Experiment gives BiFeO3 (R3c) a bulk modulus of 100 GPa (powder, synchrotron XRD in a diamond anvil cell at room temperature).
Q: What does vdW-DF2 give for R-phase BiFeO3?
A: The bulk modulus K is 82 GPa.

In the lab, SiI4 (Pa-3) shows a volume of 42.98 Å³/atom (diffraction).
Q: What does GGA-PBEsol give for SiI4 (Pa-3, no. 205)?
A: The volume per atom is 42.4 A^3/atom.

Task: estimate the B3LYP result for LiCu3TiS4 (P-43m, no. 215).
Answer: calculated direct band gap 3.35 eV

In the lab, La5Ge3 (P63/mcm) shows a = 8.946, c = 6.893 Å (polycrystal, powder X-ray diffraction).
Task: estimate the DFT-LDA result for La5Ge3 (P63/mcm, no. 193).
Answer: lattice parameter along the a axis 8.873 Å and lattice parameter c 6.625 Å

Q: What does RPBE give for CuAs2O4 (P42/mbc, no. 135) (remark: it relaxed far from the starting structure)?
A: The spin magnetic moment μS on the copper atom is 0.59 μ_B.

Measurements on VSi2 (P6422) find a = 4.572, c = 6.373 Å (C40).
Task: estimate the BLYP result for C40 VSi2 (P6422).
Answer: lattice parameter along the a axis 4.656 Å and lattice parameter c 6.427 Å

In the lab, Ca3Cr2Si3O12 (Ia-3d) shows a C44 of 84 GPa (uvarovite, garnet, single crystal, 298 K).
Q: What does r2SCAN meta-GGA give for uvarovite (Ca3Cr2Si3O12)?
A: The elastic stiffness c33 is 311 GPa, the elastic stiffness c44 is 86.1 GPa and the elastic stiffness c66 is 86.1 GPa.

As measured, TaB2 (P6/mmm) has a shear modulus of 228 GPa (powder) and a Young's modulus of 478 GPa (ceramic, 298 K, extrapolated to zero porosity).
Q: What does B3LYP give for hexagonal TaB2?
A: The modulus of elasticity in shear (isotropic) is 185 GPa, the Young's modulus (isotropic average) is 462 GPa, the isotropic Poisson ratio ν is 0.247, the elastic stiffness c11 is 596 GPa, the elastic stiffness c12 is 137 GPa and the elastic stiffness c13 is 216 GPa.

When Li2O (Fm-3m) is measured, the formation enthalpy is -597.9 kJ/mol, or -2.066 eV/atom (cubic, 298.15 K).
Task: estimate the GGA-PBEsol result for antifluorite Li2O.
Answer: enthalpy of formation -1.87 eV/atom

Task: estimate the r2SCANh result for corundum-type Mg4Nb2O9.
Answer: ε∞ 3.66

Task: estimate the r2SCAN+rVV10 result for defect chalcopyrite HgGa2S4.
Answer: enthalpy of formation -0.68 eV/atom

Measurements on PtSb2 (Pa-3) find a C44 of 59 GPa (pyrite, single crystal, 298 K, ultrasonic pulse-echo).
Q: What does B3LYP give for pyrite-type PtSb2 (Pa-3)?
A: The elastic stiffness c33 is 212 GPa, the elastic stiffness c44 is 48.7 GPa and the elastic stiffness c66 is 48.7 GPa.